Computed values

formula & symmetry & system & experiment & functional & remark & result \\
\hline
CdCuY2 & P4/mmm & - & - & PBEsol & - & atomic volume 22.8 Å3/atom \\
C6Si5Sn & P3m1 & - & - & r2SCAN+D3(BJ) & - & electron effective mass 0.46 m_0 \\
H6IrKSr & F-43m & - & - & AM05+SOC & - & atomic volume 12.8 Å3/atom \\
zircon O4ScV & - & - & highest zone-centre phonon 914.2 cm⁻¹ (powder, Raman) & PBEsol & without LO-TO splitting & top zone-centre optical mode 923 1/cm \\
BaSrCu2Si2 & P-3m1 & - & - & r2SCAN & - & crystallographic density Dx 4.739 g/cm^3; mean nearest-neighbor separation 2.721 Å; lattice parameter a 4.134 Å; c 9.664 Å; mean distance d_avg of the 12 nearest atoms from the Sr site 3.323 Å \\
TaHfInC & P-6m2 & on the lattice of TaNbInC & - & MS0 & - & electronic DOS in a window of about ±0.2 eV centered on the Fermi energy 0.283 states/eV per atom \\
Heusler Co2MnSn & - & - & volume 13.57 Å³/atom (diffraction) & PET-OMat-S (machine-learned potential) & - & atomic volume 13.4 Å3/atom \\
AuMnNNi2 & P4/mmm & - & - & PBEsol & - & computed band-gap energy 0.00 eV \\
Al3Cu2Ni & Cmmm & - & - & PBEsol & - & bulk modulus 148 GPa \\
MnO3Si & R-3 & biaxially strained by +0.8% in the (0001) plane & - & PBEsol+U & - & highest spin moment of any atom 4.604 μB \\
1T-VTe2 & P-3m1 & -4.5% biaxial strain in the (0001) plane, other dimensions held & - & LDA & doubtful; without LO-TO splitting & top zone-centre optical mode 329 1/cm \\
BPSi2 & I-42d & in the unit cell of BSi2As & - & HSE06 & - & computed band-gap energy 1.09 eV \\
HfO8SiSn2 & Cmm2 & - & - & r2SCAN-L & - & orientationally averaged effective hole mass (harmonic average) 1.764 m_0 \\
CaCd2Se4Zn & R3m & - & - & r2SCAN & - & atomic volume 28.7 Å3/atom \\
AlFe & Imma & under 2 GPa pressure & AlFe (Pm-3m) at ambient pressure: ordered moment 0 μB (for Fe) & TPSS & - & electronic DOS in a window of about ±0.2 eV centered on the Fermi energy 0.756 states/eV per atom; ⟨vF⟩ 2.988 10⁵ m/s; spin polarization around the Fermi energy -50.48 %; highest spin moment of any atom 1.990 μB \\
SrCa4CdS6 & C2/m & on the lattice of SrCa4CdSe6 & - & PET-OMAD-S (machine-learned potential) & without LO-TO splitting & top zone-centre optical mode 228 1/cm \\
HgSn8Zn3 & Pm-3m & - & - & MACE-MPA-0 (machine-learned potential) & - & elastic constant C11 50.99 GPa; elastic constant C12 36.40 GPa; elastic constant C44 -3.31 GPa \\
BaTl2S4 & Cccm & - & - & HSE06 & - & enthalpy of formation -0.84 eV per atom \\
AuC2Na & P4/mmm & - & - & PBEsol & - & min. optical phonon freq. at Γ (imag. as negative) 60.66 1/cm \\
CaZnGa2Al & I-4m2 & +1.5% biaxial strain in the (001) plane & - & r2SCAN & without LO-TO splitting & top zone-centre optical mode 275 1/cm \\
Pb2PtS2Se & C2/c & - & - & HSE06 & - & atomic volume 24.0 Å3/atom \\
Mo3SnS7Te & P3m1 & +1% uniaxial strain along [1-100], other dimensions held & - & r2SCAN+D3(BJ) & - & mean nearest-neighbor separation 2.479 Å; min. Te–1NN distance 2.704 Å; longest Te–neighbour distance in the first coordination sphere 2.710 Å \\
Al6CoPd4Ru & I4/mmm & - & - & LDA & - & atomic volume 13.2 Å3/atom \\
TaNb3V6Al2 & R3m & - & - & PBEsol & - & bulk modulus 186 GPa \\
La2O5Pd2 & P4_2/m & under +1.5% shear between [001] and [110] & - & r2SCAN & - & energy relative to the unstrained structure 0.482 meV per atom; shear stress σs 0.732 GPa \\
Cs2Pb2I5Br & Amm2 & - & - & AM05 & - & electron effective mass 0.18 m_0 \\
CuMo2Rh & P4/mmm & in the unit cell of Mo2IrRh & - & BEEF-vdW & - & electronic DOS in a window of about ±0.2 eV centered on the Fermi energy 1.067 states/eV per atom; ⟨vF⟩ 3.385 10⁵ m/s \\
Sn5Zn & Cmmm & - & - & AM05 & - & enthalpy of formation 0.05 eV per atom \\
CuInMgTe3 & Cm & - & - & PBEsol & - & computed band-gap energy 0.46 eV \\
GaInP2 & P3m1 & - & Ga0.5In0.5P (alloy, F-43m): band gap 1.98 eV & GW (G0W0@PBE) & - & computed band-gap energy 1.27 eV \\
AgCuHfIn & F-43m & - & - & r2SCAN & doubtful: two programs disagree under PBEsol & bulk resistivity at room temperature 16.1 uOhm cm \\
In4S3SeTe2 & R3m & - & - & LDA & doubtful: it includes the strain energy of another functional's geometry & enthalpy of formation -0.44 eV per atom \\